DFT (PBEsol) run on alpha-thallium, -0.5% (0001) biaxial strain finished: D(E) averaged from about 0.2 eV below to about 0.2 eV above E_F = 0.412 states/eV per atom, mean carrier speed at the Fermi energy = 11.64 10⁵ m/s, total energy per atom referenced to zero strain = 0.303 meV/atom, mean biaxial stress (tension positive) = -0.317 GPa
revTPSS run on Ru2Ni2CuAl5 [P2/m], -2.4% uniaxial strain along [001] finished: computed bandgap = 0.00 eV
DFT (PBEsol) run on CaMgZn4As4 [P2/m] finished: E_f = -0.48 eV per atom
DFT (PBEsol) run on CdHgZnTe3 [Imm2, No. 44], +3% (001) biaxial strain finished: cell volume per atom = 32.5 Å³/atom
PET-MAD-S 1.6+D3(BJ) (machine-learned potential) run on GaAl3P3As [Cm, No. 8], -1% (001) biaxial strain finished: cell volume per atom = 20.5 Å³/atom
WC run on Pb2AlNbO6 [P4/mmm, No. 123], uniaxially strained by +1% along [110] finished: computed bandgap = 0.90 eV
DFT (PBEsol) run on KAg2PS4 [I-42m, No. 121], external pressure of 4 GPa finished: cell length a = 6.490 Å, cell parameter along the c axis = 7.626 Å, ρ_calc = 4.281 g/cc, mean distance to the closest neighbouring atom = 2.285 Å, shortest center-to-vertex distance in the Ag coordination polyhedron = 2.498 Å, distance from Ag to its farthest first-shell neighbor = 2.498 Å [expt.: KAg2PS4 (I-42m) at ambient pressure: a = 6.598, c = 8.155 Å (single crystal, 293 K, single-crystal X-ray diffraction)]
DFT (PBE) run on InAl2GaO6 [R3] (remark: doubtful) finished: harmonic average of the effective mass of holes over crystal directions = 1.712 mₑ
DFT (PBE) run on TiSn3S4Se4, isolated sheet (remark: doubtful) finished: E_vac − E_VBM = 5.88 eV
PBE0 run on TiSiC2 [P3m1, No. 156], +1% (0001) biaxial strain finished: computed bandgap = 2.36 eV
r2SCAN meta-GGA run on Sr4Nb2O9 [P-3m1, No. 164] (remark: doubtful) finished: harmonic average of the effective mass of holes over crystal directions = 1.886 mₑ
MACE-MPA-0 (machine-learned potential) run on Fe5Ni [P-6m2] (remark: not the ground state) finished: single-crystal elastic constant C44 = 28.62 GPa, polycrystalline Poisson's ratio ν (Hill average) = 0.194, longitudinal sound speed in the polycrystalline material = 3.649 km/s, S-wave velocity of the polycrystalline material = 2.248 km/s, Debye temperature (elastic) = 327.0 K
DFT-LDA run on ZrSe2 (zirconium diselenide), isolated sheet finished: E_vac − E_VBM = 5.65 eV
DFT (PBE) run on TaMo2 [Fmmm] finished: E_f = -0.09 eV per atom
HSE06@PBE run on LuAlO3 (LuAP) [P63/mmc, No. 194], -1.5% (10-10) biaxial strain finished: computed bandgap = 5.55 eV
MACE-MPA-0 (machine-learned potential) run on LiSbSe2 [P3m1, No. 156] finished: lowest zone-center optical phonon frequency (negative if imaginary) = 56.98 cm⁻¹
DFT (PBE) run on Li2VFeGa [Cmce] finished: largest single-site spin moment (m_max) = 2.000 μ_B
SevenNet-0 (machine-learned potential) run on HfZrTi2Si4 [Pm, No. 6] (remark: without LO-TO splitting) finished: ω_max(Γ) = 380 cm⁻¹
SevenNet-0 (machine-learned potential) run on LuYIn4Ga2 [Pmm2, No. 25], +1% (001) biaxial strain finished: total energy per atom referenced to zero strain = 0.422 meV/atom, mean biaxial stress (tension positive) = 0.296 GPa
MS2 run on LuGa2AlS6 [R3, No. 146] finished: harmonic average of the effective mass of holes over crystal directions = 0.960 mₑ
PBE+U+D3(BJ)-ATM run on α-vanadium(V) oxide [Pmmn, No. 59] (remark: without LO-TO splitting) finished: ω_max(Γ) = 1030 cm⁻¹ [expt.: highest zone-centre phonon = 992 cm⁻¹ (Raman spectroscopy)]
PET-OMat-S+D3(BJ) (machine-learned potential) run on cinnabar mercury telluride, -2% (0001) biaxial strain (remark: without LO-TO splitting) finished: ω_max(Γ) = 166 cm⁻¹ [expt.: HgTe (zinc blende, F-43m): highest zone-centre phonon = 116 cm⁻¹ (film, 1.5 K, resonant Raman scattering)]
DFT (PBEsol) run on TaNb3O8 [Cmmm, No. 65], under +5.4% shear between [010] and [100] (remark: doubtful: this method may have relaxed the cell to another structure than the given one) finished: D(E) averaged from about 0.4 eV below to about 0.4 eV above E_F = 0.461 states/eV per atom
r2SCAN+rVV10 run on hexagonal boron nitride, biaxially strained by +1.5% in the (0001) plane, cell otherwise fixed finished: lowest zone-center optical phonon frequency (negative if imaginary) = 17.20 cm⁻¹